[revTPSS] ordered Ga₀.₅Al₁.₅O₃ (R3): computed smallest direct gap = 4.992 eV; vs expt.: Ga0.5Al1.5O3 (alloy, R-3c): band gap 7.88 eV (film, XPS energy-loss onset)
[DFT-LDA] PbSi₇C₈ (Pm): atomic volume = 10.8 Å³ per atom
[EAM (force field)] TiCo (Pm-3m) (remark: not the ground state): Voigt–Reuss–Hill shear modulus = 29.99 GPa, aggregate Young's modulus Y (VRH) = 83.49 GPa, single-crystal elastic constant C11 = 132.6 GPa, single-crystal elastic constant C12 = 127.3 GPa, single-crystal elastic constant C44 = 87.65 GPa, Poisson's ratio ν_H in the Hill approximation = 0.392; vs expt.: shear modulus 54 GPa, Young's modulus 143 GPa, C11 203 GPa (rectangular parallelepiped resonance), C12 129 GPa (rectangular parallelepiped resonance), C44 68 GPa (rectangular parallelepiped resonance)
[r2SCAN meta-GGA] Ga₆Al₂P₇As (P3m1): m_h* (harmonic average over directions) = 0.342 m_e
[PBE+U] lithium cesium chromate (F-43m) (remark: doubtful): CBM effective mass = 4.24 m_e
[non-SCC DFTB (tight binding)] SiO2 (P6222), +2% biaxial strain in the (0001) plane, other dimensions held: strain energy per atom = 9.702 meV/atom, mean in-plane normal stress in the tension-positive convention = 5.810 GPa
[GGA-PBE] Ir₃Te₅Se (Cm), (010)-plane biaxial strain: -1.6%: lattice constant a = 19.59 Å, unit-cell parameter b = 4.063 Å, unit-cell parameter c = 5.275 Å, theoretical density = 10.23 g/cc, mean distance to the closest neighbouring atom = 2.603 Å, minimum first-shell coordination distance d_min of Ir = 2.545 Å
[vdW-DF-cx] CoPd₂Ni₃ (Amm2), (001)-plane biaxial strain: -3.6%: electronic density of states near the Fermi level (within about 0.2 eV) = 1.333 states/eV per atom, near-E_F spin polarization = -74.58 %, maximum local spin moment = 1.811 μ_B
[revPBE] rutile titanium(IV) oxide (P4₂/mnm), uniaxially strained by +2% along [100]: strain energy per atom = 1.846 meV/atom, uniaxial tensile stress (negative in compression) = 2.710 GPa
[GW (G₀W₀@LDA)] cubic perovskite strontium tin oxide: computed energy band gap = 3.18 eV; vs expt.: SrSnO3 (Pnma): band gap 3.93 eV
[PW91] cubic ReO3 (Pm-3m) (remark: doubtful): electronic density of states near the Fermi level (within about 0.2 eV) = 0.222 states/eV per atom
[PBE+D3(BJ)] CdPbO₂ (P2₁/m): CBM effective mass = 0.36 m_e
[GGA-PBE] Ga₂AlN₃ (P3m1), uniaxially strained by +3% along [11-20]: computed energy band gap = 2.40 eV; vs expt.: Ga2AlN3 (alloy, P63mc): band gap 4.09 eV (film, photoluminescence peak)
[PBE+D3(BJ)] ordered WSe₀.₅Te₁.₅ (P3m1): computed energy band gap = 0.62 eV
[GGA-PBE] Fe₄V₄Ge₇ (I4/mmm): net magnetization = 0.00 μ_B/atom
[r2SCAN meta-GGA] BaCaZr₂O₆ (Amm2): atomic volume = 14.5 Å³ per atom
[MACE-MPA-0 (machine-learned potential)] Ba2HfZrN4 (P4mm) (remark: without LO-TO splitting): highest phonon wavenumber at q = 0 (without LO–TO splitting) = 683 1/cm
[GFN1-xTB (tight binding)] Ga6AlAs6Sb (Cm), +0.8% biaxial strain in the (001) plane: atomic volume = 24.6 Å³ per atom
[rev-vdW-DF2] Pb₈C₇Ge (P3m1), pressurized to 4 GPa: (V − V_0)/V_0 = -4.720 %
[PET-OMAD-S (machine-learned potential)] ordered Ga₀.₅In₀.₅Sb (P3m1) (remark: without LO-TO splitting): highest phonon wavenumber at q = 0 (without LO–TO splitting) = 202 1/cm
[MACE-MPA-0 (machine-learned potential)] scandium orthoaluminate (R32): bulk elastic modulus = 193 GPa; vs expt.: ScAlO3 (Pnma): bulk modulus 218 GPa (isothermal equation of state from diffraction to 5.2 GPa)
[r2SCAN meta-GGA] PtCu₂Al₃ (Fmm2): d_max from Al to its first coordination shell = 3.271 Å
[GGA-PBE] Mn2BiI (P3m1): atomic volume = 26.7 Å³ per atom
[GGA-PBEsol] cobalt monoaluminide (R-3m), uniaxially strained by +1.5% along [11-20]: atomic volume = 12.0 Å³ per atom
[MACE-MPA-0 (machine-learned potential)] SrAl₂HfO₆ (I-42m): frequency of the lowest Γ-point optical mode (negative values denote imaginary frequencies) = -222.3 1/cm
[r2SCAN meta-GGA] RuBi2 (Pnnm): Debye temperature from elastic constants = 264.5 K
[GGA-PBEsol] Co5Pd2 (C2/m), -1.5% biaxial strain in the (100) plane: lattice constant a = 8.525 Å, unit-cell parameter b = 2.541 Å, unit-cell parameter c = 7.457 Å, theoretical density = 10.46 g/cc, mean distance to the closest neighbouring atom = 2.426 Å, minimum first-shell coordination distance d_min of Co = 2.343 Å
[GFN1-xTB (tight binding)] ordered TiS₀.₅Se₁.₅ (P3m1) (remark: doubtful: it relaxed to a cell whose proportions differ from the given one's by over 8%; without LO-TO splitting): highest phonon wavenumber at q = 0 (without LO–TO splitting) = 301 1/cm
[SevenNet-0 (machine-learned potential)] ordered Cd₀.₅Zn₀.₅S (P-6m2) (remark: doubtful: it includes the strain energy of another functional's geometry): ΔH_f = -0.45 eV per atom
[GGA-PBEsol] MgCd₂S₃ (P6₃mc): computed smallest direct gap = 1.569 eV
[DFT-LDA] HfTiTaN₃ (P-3m1), (0001)-plane biaxial strain: +0.75%: lattice constant a = 3.087 Å, unit-cell parameter c = 14.92 Å, theoretical density = 12.12 g/cc, mean distance to the closest neighbouring atom = 2.159 Å, minimum first-shell coordination distance d_min of Ta = 2.165 Å, d_max from Ta to its first coordination shell = 2.187 Å
[GW (G₀W₀@PBE)] ordered Hf₀.₅Ti₀.₅O₂ (P-4m2): computed energy band gap = 3.90 eV; vs expt.: Hf0.5Ti0.5O2 (orthorhombic, Pbcn): optical gap 3.42 eV (film, annealed, indirect allowed transition, XPS Hf:Ti 0.38:0.62, optical absorption)